Experimentally, FeWO4 (P2/c) has an ordered moment of 4.75 μB (for Fe, at 30 K, by neutron diffraction, on a powder). We ran DFT (PBEsol) on ferberite (FeWO4) (ferromagnetically ordered) and found that its density of states N(E) averaged over approximately E_F ± 0.4 eV is 0.478 states/eV per atom, its spin polarization around the Fermi energy is -99.81 % and its largest single-site spin moment (m_max) is 3.405 Bohr magnetons.
We ran DFT (r2SCAN) on TaNb3O8 [Cmmm] (-0.5% uniaxial strain along [001]) and found that its density of states N(E) averaged over approximately E_F ± 0.4 eV is 0.331 states/eV per atom, its elastic strain energy is 0.188 meV/atom and its uniaxial stress σ (positive in tension) is -0.863 GPa.
When Nb8CN7 [C2/m] (+1% strain applied along the [100] axis) is calculated with DFT-LDA, the density of states N(E) averaged over approximately E_F ± 0.4 eV is 0.283 states/eV per atom.
We ran DFT (r2SCAN) on Ga3Al3N4As2 [Pmm2] (-1% uniaxial strain along [010]) and found that its density of states N(E) averaged over approximately E_F ± 0.4 eV is 0.098 states/eV per atom, its elastic strain energy is 0.608 meV/atom and its uniaxial stress σ (positive in tension) is -1.299 GPa.